Computed values

Formula, Symmetry, System, Theory, Remark, Result, measured
BrI5PdRb2, "I4mm, No. 107", -, DFT-HSE06, -, calculated direct band gap 0.41 eV, -
Ag2F7Rb, "Pnma, No. 62", -, DFT-HSE06, -, calculated bandgap 2.52 eV, -
AsCl2Te2Y3, "Cmmm, No. 65", -, r2SCAN+rVV10, -, calculated direct band gap 1.13 eV, -
"platinum(II,IV) oxide (Pt3O4)", "Pm-3n, No. 223", -, DFT-PBEsol, -, net spin moment 0.00 μB per atom, -
O9Rb2U3, "Pmmm, No. 47", -, DFT-r2SCAN, -, E_f -3.18 eV/atom, -
CoLaSi2, "Cmcm, No. 63", -, DFT-r2SCAN, -, V/N 17.9 Å³/atom, -
monoclinic sodium antimony disulfide, -, carriers: both, "a calculation of masses (PBEsol's bands fitted to HSE06's, with spin-orbit coupling)", -, HSE06 electron effective mass along the lightest direction 0.39 m₀; HSE06 conduction-band effective mass in the heavy-mass direction 5.52 m₀; electron density-of-states effective mass (HSE06) 1.02 m₀; assured electron density-of-states effective mass (HSE06) 0.52 m₀; electron Fermi-surface complexity factor calculated with the HSE06 hybrid functional 2.3; assured n-type complexity factor calculated with the HSE06 hybrid functional 1.0, -
Ba2CuO2Cl, P-3m1, -, r2SCAN+rVV10, -, net spin moment 0.00 μB per atom, -
C12ClF15Si4, "P3, No. 143", -, r2SCAN+rVV10, -, V/N 13.6 Å³/atom, -
Mn5O24Si8Zr, "P4/nbm, No. 125", -, r2SCAN+U, -, ρ 3.96 g/cm³; E_compound − E_competing phases 30 meV per atom, -
Pd3Y4, "I-43d, No. 220", -, DFT-r2SCAN, -, calculated bandgap 0.00 eV, -
Cl4Mg2Te2W, "R3m, No. 160", -, r2SCAN+rVV10, -, E_f -1.50 eV/atom, -
Au3Ga4IrLa2, "P-4m2, No. 115", -, DFT-r2SCAN, -, ρ 10.98 g/cm³; atomisation energy per atom 4.40 eV/atom; total DOS at the Fermi energy 0.48 per eV per atom, -
FHfO, "I41md, No. 109", -, DFT-r2SCAN, -, E_f -3.04 eV/atom, -
SnS, Ama2, -, DFT-HSE06, -, calculated bandgap 0.69 eV, "SnS (alpha-SnS, orthorhombic Pnma): band gap = 1.05 eV"
DyLi3S3, "Pm, No. 6", compare: mixture, DFT (LDA), 4f levels left out, volume in the local-density approximation 18.12 Å³/atom; LDA formation energy -1.673 eV/atom, -